| Compound | Symmetry | System | experiment | Functional | Remark | Compression modulus [GPa] |
|---|---|---|---|---|---|---|
| wurtzite HgSe | - | - | HgSe (F-43m): bulk modulus 51.66 GPa (ultrasonic elastic constants) | MACE-MPA-0+D3(BJ) (machine-learned potential) | - | 44 |
| fluorite TiO2 | Fm-3m | - | TiO2 (rutile, P42/mnm): bulk modulus 217.1 GPa | PBEsol | doubtful | 270 |
| Cs2TaNbO6 | Pmm2 | - | - | PBE | - | 65 |
| Mo1 N3 Ti1 V1 | P3m1, No. 156 | - | - | PET-OMAD-S (machine-learned potential) | - | 299 |
| Sn3CGe2 | I-4m2 | - | - | LDA | - | 70 |
| Al1 Co2 Mo1 | Fm-3m, No. 225 | - | - | PET-OMat-S (machine-learned potential) | - | 179 |
| RbSnBr3 | Pm-3m | at 2 GPa | - | LDA | - | 34 |
| Mo1 Ta2 | P-3m1, No. 164 | - | - | EAM (force field) | - | 218 |
| Fe3Co2Pt | P4/mmm | - | - | PET-OMat-S (machine-learned potential) | - | 189 |
| Co2PtPd | Pmmm | - | - | SevenNet-0 (machine-learned potential) | - | 190 |
| Nb | - | - | bulk modulus 170.2 GPa (298 K, isothermal) | PBE | - | 169 |
| As1 H1 Zn2 | P4/mmm, No. 123 | - | - | PBEsol | - | 85 |
| N1 Ti1 | - | - | bulk modulus 318 GPa (rock-salt) | GFN1-xTB (tight binding) | - | 237 |
| Cu2 Mn1 Pb1 S4 | I-42m, No. 121 | - | - | MACE-MPA-0 (machine-learned potential) | - | 56 |
| Br3 P1 Sc2 | P4/mmm, No. 123 | - | - | BLYP | - | 51 |
| Sc2GaAlN4 | I4/mmm | - | - | PET-MAD-S 1.6 (machine-learned potential) | - | 211 |